First-principles data

According to optB88-vdW, InGa₂AlSb₄ (P-42m, no. 111) (-1% biaxial strain in the (001) plane) has a mean atomic volume of 31.7 Å3/atom.

According to BLYP, Ba₂GeTe₂F₂ (P-4m2, no. 115) has a mean atomic volume of 31.7 Å3/atom.

At the HSE level, K₄IBrCl₂F₄ (Amm2, no. 38) shows a mean atomic volume of 25.3 Å3/atom.

According to PET-MAD-S 1.6 (machine-learned potential), Sr4BaS5 (I4/mmm) has a mean atomic volume of 28.8 Å3/atom.

According to vdW-DF2, ZrPtCoAl (F-43m, no. 216) (remark: not the ground state) has a mean atomic volume of 16.8 Å3/atom.

According to r²SCAN, Hf2CS MAX phase (P63/mmc) has a mean atomic volume of 14.9 Å3/atom.

According to HSE12s, MgZn₃Zr₄Rh₄ (I4mm, no. 107) has a mean atomic volume of 16.7 Å3/atom.

According to GGA-PBEsol, antifluorite Mg₂Si (+3% biaxial strain in the (110) plane) has a mean atomic volume of 22.1 Å3/atom. Experimentally, unstrained Mg2Si (Fm-3m) has a volume of 21.22 Å³/atom (diffraction).

At the r²SCAN level, CaWO4 (I41/a) (at 6 GPa) shows a mean atomic volume of 12.2 Å3/atom. Experiment gives CaWO4 (I41/a) at ambient pressure a volume of 13.02 Å³/atom (298 K, diffraction).

According to optB88-vdW, HfPdCoSi2 (I-4m2) has a mean atomic volume of 14.6 Å3/atom.

According to HISS, Mn4Pd3Cu (P4/mmm) (remark: not the ground state) has a mean atomic volume of 15.5 Å3/atom.

At the DFT-LDA level, PtAu₃ (P4/mmm, no. 123) shows a mean atomic volume of 16.0 Å3/atom.

According to r2SCAN+rVV10, Fe4Sn3 (I4/mmm) has a mean atomic volume of 17.2 Å3/atom.

According to GGA-PBEsol, TlAgSe (P4/nmm, no. 129) has a mean atomic volume of 24.3 Å3/atom. Experiment gives TlAgSe (Pnma) a volume of 25.11 Å³/atom (diffraction).

At the rVV10 level, GaSF (P3m1) shows a mean atomic volume of 19.7 Å3/atom.

At the HSE level, ZrAgGa (P6₃/mmc, no. 194) shows a mean atomic volume of 18.4 Å3/atom.

At the HSE level, CsNaHgSe₂ (I-4m2, no. 119) shows a mean atomic volume of 31.3 Å3/atom.

According to HSE, C15 LaPt2 (Fd-3m) has a mean atomic volume of 19.8 Å3/atom. Experiment gives it a volume of 19.58 Å³/atom (diffraction).

According to HSE12s, SnCSi (Imm2, no. 44) has a mean atomic volume of 16.9 Å3/atom.

According to HSE, Rb₂LiYF₆ (Fm-3m, no. 225) has a mean atomic volume of 15.9 Å3/atom.

At the GGA-PBEsol level, LaIr₂ (Fd-3m, no. 227) shows a mean atomic volume of 18.6 Å3/atom. When LaIr2 (Fd-3m) is measured, the volume is 18.92 Å³/atom (diffraction).

According to r²SCAN, SiGe (P-3m1, no. 164) has a mean atomic volume of 21.3 Å3/atom.

According to BEEF-vdW, L12 TiRh₃ has a mean atomic volume of 14.4 Å3/atom. Measurements on TiRh3 (Pm-3m) find a volume of 13.96 Å³/atom (diffraction).

According to GGA-PBEsol, Cs₄HCl₂Br (P2/m, no. 10) has a mean atomic volume of 40.8 Å3/atom.